First-principles data

formula & symmetry & case & method & result & experimental value \\
\hline
CdPbSSe & P3m1 & - & r2SCAN & electron effective mass m* 0.39 m₀ & - \\
Mg1 S1 & P6_3mc, hexagonal & at 3 GPa & PBEsol & cell volume per atom 21.5 Å³/atom & Mg1 S1 (Fm-3m) at ambient pressure: volume = 17.61 Å³/atom (diffraction) \\
Na1 P1 Pd1 Se4 & I4/mcm, tetragonal & -0.5% biaxial strain in the (100) plane & PBE0@PBE & theoretical lowest direct bandgap 2.788 eV & - \\
IrAg & Cmmm & - & PBEsol & E_form 0.41 eV per atom & - \\